LiMgPdSn-type MnFeCoSi
functional: r2SCAN meta-GGA
formation energy per atom: -0.31 eV per atom

Li47TcO23N in #6
functional: r2SCAN meta-GGA
formation energy per atom: -1.74 eV per atom

SrHf(BO3)2 in R-3
functional: an estimate of Eu²⁺'s light (r²SCAN+U ΔSCF and a learned potential's force constants, scaled to measurement)
estimated energy of the Eu(II) 5d → 4f emission transition: 2.99 eV

(11-20)-oriented LiPb3SiSe4Br3 surface in #173
functional: r2SCAN meta-GGA
specific surface energy: 0.21 J/m^2

NiSb2 in #58
functional: r2SCAN meta-GGA
atomic volume: 21.1 Å3/atom
experimental value: volume 20.95 Å³/atom (diffraction)

(010)-oriented Sc2Nb2F13 surface in #2
functional: r2SCAN meta-GGA
specific surface energy: 0.68 J/m^2

LiBa4BiTe3 in Pmmn
functional: r²SCAN+rVV10
net spin moment: 0.00 μB/atom

MoPo2 in P63/mmc
functional: HSE06 hybrid DFT
calculated bandgap: 1.00 eV